Simulation summary

## Pt₂Si (#194), keeping the Ni₂Si lattice
r2SCAN results
average DOS within approximately ±0.2 eV of the Fermi level: 0.318 states/eV per atom

## Al₃InN₄ (#215), keeping the InGa₃N₄ lattice
PBE results
calculated minimum vertical band gap: 1.931 eV

## La₅Si₃ (#140), +3.6% [100]/[001] shear strain
r²SCAN+D3(BJ) results
average DOS within approximately ±0.4 eV of the Fermi level: 0.882 states/eV per atom
strain energy per atom: 3.282 meV per atom
shear stress σs: 1.066 GPa

## InBP₂ (#160), -2.4% (0001) biaxial strain
PBE results
average volume per atom: 17.8 Å^3/atom

## Ga2AlN3 (Cc), -3% biaxial strain in the (001) plane, other dimensions held
PBE0@PBE results
calculated VBM–CBM gap: 4.65 eV
experiment: Ga2AlN3 (alloy, P63mc): band gap 4.09 eV (film, photoluminescence peak)

## TiNbRu₂ (#123)
PBE results
average DOS within approximately ±0.2 eV of the Fermi level: 0.807 states/eV per atom
average Fermi velocity: 3.282 10⁵ m/s

## plattnerite (PbO₂), uniaxially strained by -1% along [001]
PBE results
remark: without LO-TO splitting
highest Γ-point phonon frequency: 582 1/cm
experiment: unstrained PbO2 (P42/mnm): highest zone-centre phonon 653 cm⁻¹ (Raman)

## HfZrSi₂ (#14)
PBE results
remark: doubtful: it includes the strain energy of another functional's geometry
E_f: -0.90 eV atom⁻¹

## Ta₂O₅ (#59)
r2SCAN results
directionally averaged hole effective mass (harmonic mean): 2.186 m_e

## Zr2TaNb2N5 (R3m)
r2SCAN results
remark: doubtful: it includes the strain energy of another functional's geometry
E_f: -1.40 eV atom⁻¹

## AlGaN₂ (#166)
PBEsol results
calculated VBM–CBM gap: 2.30 eV

## L12 PaIr₃, -2.4% (001) biaxial strain
PBEsol results
average DOS within approximately ±0.2 eV of the Fermi level: 0.470 states/eV per atom
average Fermi velocity: 6.322 10⁵ m/s
strain energy per atom: 30.18 meV per atom
average in-plane normal stress (+ tensile, − compressive): -12.77 GPa